Calculated properties

[TPSS] tetragonal LaYAgAl (P4mm), lattice parameters set to LaYAgZn values: calculated Eg = 0.00 eV
[DFT (PBEsol)] orthorhombic Cd₂Be₃S₃Se₂ (Imm2) (remark: without LO-TO splitting): highest Γ-point phonon frequency = 568 cm-1
[DFT (r2SCAN)] trigonal TlPbGaH₆ (P3m1): direction-averaged hole mass mh (harmonic mean) = 0.814 m_0
[DFT (PBEsol)] GeS2 (Fdd2) (remark: without LO-TO splitting): highest Γ-point phonon frequency = 428 cm-1
[rMS-RPBEl] rhombohedral TeO₃ (R-3c), (10-10) in-plane biaxial strain of +1.6%: strain energy = 4.415 meV per atom, mean in-plane stress σ∥ (positive = tensile) = 3.983 GPa
[PBEsol+D3(BJ)] BaCu3O4 (Cmmm), +3% biaxial strain in the (010) plane, other dimensions held: calculated Eg = 0.00 eV
[hybrid DFT (HSE06)] tetragonal Ca₂ZnPtN (P4/mmm): density of electronic states g(E) within roughly 0.2 eV on either side of the Fermi level = 0.363 states/eV per atom, shear modulus (VRH average) = 40.77 GPa, Young's modulus (Voigt–Reuss–Hill average) = 103.6 GPa, elastic constant C11 = 132.4 GPa, elastic constant C12 = 30.85 GPa, elastic constant C13 = 50.14 GPa
[hybrid DFT (HSE06)] monoclinic Ag₂BiAsO₆ (C2), -1.2% uniaxial deformation along [100]: cell volume per atom = 13.8 Å^3/atom
[PET-OMat-S (machine-learned potential)] SrZrAu2 (P4/mmm): frequency of the lowest Γ-point optical mode (negative values denote imaginary frequencies) = 56.10 cm-1
[DFT (r2SCAN)] orthorhombic GaAl₂As₃ (Imm2), under 1 GPa: a-axis lattice constant = 3.997 angstrom, b lattice parameter = 11.99 angstrom, c = 5.647 angstrom, density ρ = 4.278 g cm⁻³, nearest-neighbor distance averaged over all atoms = 2.445 angstrom, minimum distance from Al to its nearest neighbors = 2.445 angstrom
[DFT (PBEsol)] Pt: density of electronic states g(E) within roughly 0.4 eV on either side of the Fermi level = 1.514 states/eV per atom, directionally averaged bare plasma frequency = 8.896 eV, product of resistivity and electron mean free path, averaged over directions = 3.448 10⁻¹⁶ Ω m² [experiment: plasma energy = 5.15 eV (Drude fit by eye to infrared optical constants)]
[DFT (LDA)] GaAl2P3 (Immm): formation enthalpy = -0.27 eV/atom
[DFT (r2SCAN)] orthorhombic Ba₅Sb₄ (Cmce) (remark: doubtful): direction-averaged optical dielectric constant = 9.470, mean long-wavelength refractive index = 3.077
[PET-OMat-S (machine-learned potential)] tetragonal LaRh₂In₂B (P4/mmm): cell volume per atom = 19.2 Å^3/atom
[LAK] rocksalt GeS (Fm-3m): calculated minimum direct energy gap = 0.425 eV [experiment: GeS (Pnma): smallest direct gap = 1.59 eV (single crystal, 295 K, photoreflectance)]
[HISS] HfTi2V6Mn3 (Immm), -2.4% biaxial strain in the (001) plane: calculated Eg = 0.00 eV